Simulation summary

Formula & Symmetry & Case & Theory & Remark & Theoretical lowest direct bandgap [eV] & measured \\
\hline
NbInBa$_2$O$_6$ & P4/mmm & at a pressure of 6 GPa & PBE+rVV10L & doubtful: the gap is so narrow that the bands may be crossed or inverted & 1.415 & - \\
GaPO4 & C2221 & - & HSE06@PBE & - & 6.272 & GaPO4 (P3121): band gap 7.1 eV \\
ScBN$_2$ & Amm2 & at the lattice parameters of AlBN$_2$ & r²SCAN+rVV10 & doubtful: the gap is so narrow that the bands may be crossed or inverted & 0.196 & - \\
ZnO & F-43m & -0.8% uniaxial strain along [111] & PBE+D3(BJ) & - & 0.638 & unstrained ZnO (zinc blende, F-43m): band gap 3.27 eV \\
ScInSi2O7 & C2 & +3% uniaxial strain along [010], other dimensions held & revPBE & - & 3.349 & - \\
AlH3 & R-3c & at 1.5 GPa & HSE06@PBE & - & 3.709 & AlH3 (R-3c) at ambient pressure: optical gap 3.72 eV (powder, UV-vis diffuse reflectance absorption edge) \\
Sn$_3$ZrC$_4$ & P$\bar{4}$3m & +1.5% strain along the [001] axis, no transverse cell relaxation & RPBE & - & 2.102 & - \\
4H-SiC & - & - & PBE0@PBE & - & 5.068 & SiC (3C, F-43m): smallest direct gap 6.0 eV (298 K) \\
Zn$_4$Mg$_3$S$_3$Se$_4$ & Imm2 & (001) plane strained biaxially by -4.5% & DFT-PBEsol & - & 1.753 & - \\
BiAuCl$_4$ & Cmmm & - & GW (G0W0 from PBE) & - & 1.860 & - \\
SnSO$_4$ & Pnma & at a pressure of 3 GPa & HSE06@PBE & - & 5.116 & - \\
NiY$_6$I$_{10}$ & P$\bar{1}$ & +1.5% strain along the [001] axis, no transverse cell relaxation & DFT-PBEsol & - & 0.458 & - \\
GaIn$_3$TeSe$_3$ & P3m1 & +2% strain along the [0001] axis, no transverse cell relaxation & PBE+D3(BJ) & - & 0.436 & - \\
Mo$_2$W$_2$S$_7$Te & P3m1 & - & HSE06@PBE & - & 1.609 & - \\
Al$_3$GaP$_3$As & R3m & +3% strain along the [0001] axis, no transverse cell relaxation & DFT (LDA) & - & 1.456 & - \\
Ag$_2$CO$_3$ & P2$_1$/m & shear strain of +1.2% between the [100] and [010] directions & HSE06@PBE & - & 2.585 & - \\
SnCsIBr$_2$ perovskite & P4/mmm & +2% strain along the [110] axis, no transverse cell relaxation & DFT-PBE & - & 0.599 & unstrained SnCsIBr2 (alloy, Pm-3m): band gap 1.65 eV (optical absorption onset) \\
GaB$_5$N$_4$P$_2$ & Amm2 & at a pressure of 4.5 GPa & HSE06@PBE & - & 1.135 & - \\
A-type La$_2$O$_3$ & - & - & DFT-PBEsol & - & 3.859 & La2O3 (C-form, Ia-3): optical gap 5.6 eV (film, onset of strong absorption, UV absorption edge) \\
Al$_3$InZn$_2$O$_8$ & R$\bar{3}$m & at a pressure of 4 GPa & r²SCAN+D3(BJ) & - & 3.725 & - \\
InKS$_2$ & R$\bar{3}$m & (0001) plane strained biaxially by -0.75% & HSE06@PBE & - & 3.162 & - \\
ZrSiO$_4$ & P$\bar{3}$m1 & - & DFT-PBEsol & - & 4.203 & - \\
Zr$_2$GeSiO$_8$ & P3 & - & HSE06@PBE & - & 6.300 & - \\
ordered Ge$_{0.3}$Si$_{0.7}$ & Cm & -0.8% uniaxial strain parallel to [010] & HSE06@PBE & - & 1.337 & - \\